Calculated properties

Q: What does DFT (PBEsol) give for Pb2CdSnTe4 (R3m) (-1% uniaxial strain along [0001])?
A: The strain energy is 0.370 meV/atom and the σ (uniaxial, tension positive) is -0.377 GPa.

Task: estimate the DFT (r2SCAN) result for MgS (F-43m) (remark: without LO-TO splitting).
Answer: highest optical phonon frequency at Γ 339 1/cm
Measurements on MgS (Fm-3m) find a highest zone-centre phonon of 240 cm⁻¹ (infrared spectroscopy).

Q: What does hybrid DFT (HSE06) give for Sr5BaSi2O10 (#42) ((001)-plane biaxial strain: -1.2%)?
A: The calculated Eg^dir is 5.249 eV.

Q: What does GAM give for Al2In2NSb3 (#115)?
A: The DOS near EF (about ±0.2 eV) is 0.159 states/eV per atom.